Formula; Space group; System; experimental value; Theory; Remark; Calculated E_gap [eV]
Li7NbO6; R3, no. 146; -; -; PBE0@PBE; -; 6.5
Mo4SSe7; P3m1; -0.5% biaxial strain in the (0001) plane; -; GFN1-xTB (tight binding); doubtful: it relaxed to a cell whose proportions differ from the given one's by over 8%; 0.6
Cs2YAsSe; P-6m2, no. 187; +2% biaxial strain in the (0001) plane, other dimensions held; -; LDA; doubtful: the gap is so narrow that the bands may be crossed or inverted; 0.1
Sn3Ge3N8; C2, no. 5; +1% uniaxial strain along [100]; -; GGA-PBE; -; 0.4
NbMoS4; -; two-dimensional structure; -; MS2; -; 0.0
InGa3N3Sb; Pmm2, no. 25; +1.6% uniaxial strain along [100], other dimensions held; -; GGA-PBE; -; 0.0
MgAgCu; Imma, no. 74; -; -; LDA; -; 0.0
HfWO5; C2, no. 5; -; -; r²SCAN; -; 2.8
MnPS3; C2/m, no. 12; +2.25% uniaxial strain along [010], other dimensions held; unstrained MnPS3 (monoclinic, C2/m): band gap 3.0 eV; PBE0; -; 3.7
VSSe; -; two-dimensional structure; -; GGA-PBEsol; -; 0.0
Zn2Sn3O8; C2/m, no. 12; at 4.5 GPa; -; PBE0@PBE; -; 4.1
Ba2ZrTiO6; P4/mmm; +1.5% uniaxial strain along [110]; unstrained Ba2ZrTiO6 (alloy, Pm-3m): band gap 3.3 eV (diffuse reflectance); r²SCAN; -; 2.2
Sn4Se5S3; Cm, no. 8; +1% biaxial strain in the (010) plane; -; LAK; -; 0.9
Ga2AlNAs2; P3m1, no. 156; -1.5% biaxial strain in the (0001) plane; -; TPSS; -; 0.0
MgInAlO4; R3m; -; -; GGA-PBE; -; 2.5
PtInGa; F-43m, no. 216; -; -; r²SCAN; -; 0.0
YHfCoNi; Pmc21; +2.4% uniaxial strain along [100]; -; GGA-PBE; -; 0.0
InGaO3; Cm, no. 8; -1.5% biaxial strain in the (100) plane; unstrained InGaO3 (β-Ga2O3 type, C2/m): band gap 3.3 eV (approximate); GGA-PBE; -; 1.1
Zn2SnGeO6; R3, no. 146; -; -; GGA-PBE; -; 1.4
InGaP2; Pmn21, no. 31; -2% uniaxial strain along [100]; unstrained InGaP2 (phase not stated): band gap 1.8 eV; GGA-PBEsol; -; 0.9
CsKY2Cd2N4; I-42m, no. 121; -0.8% biaxial strain in the (001) plane; -; r²SCAN+rVV10; -; 0.5
CoVSe4; Cmmm; at 7.5 GPa; -; AM05; -; 0.0
Zr3SnS8; -; two-dimensional structure; -; r²SCAN; -; 0.4
In2SeS; P-6m2, no. 187; -1.5% uniaxial strain along [11-20], other dimensions held; -; PBE+D3(BJ); -; 0.6
Zn3InAlO6; R3m, no. 160; +2% biaxial strain in the (0001) plane, other dimensions held; -; LDA; -; 1.3
Ca3NCl3; Pm-3m, no. 221; at 1 GPa; -; LAK; -; 1.8
Ag3ClBr2; P-6m2, no. 187; -; -; GGA-PBE; -; 0.7
CaIn2Si2; P4mm, no. 99; +1% biaxial strain in the (001) plane; -; GGA-PBEsol; -; 0.0
GaAlO3; Imma; at 9 GPa; GaAlO3 (alloy, R-3c): band gap 6.45 eV (film, XPS energy-loss onset); LDA; -; 2.5
Mo6GaP; Pm-3, no. 200; -; -; WC; -; 0.0
VB2; P6/mmm; on the lattice of NbB2; unstrained VB2 (P6/mmm): band gap 0 eV (a metal, no gap); SCAN; -; 0.0
LiO4I; I41/a, no. 88; -; -; HSE06@PBE; -; 4.1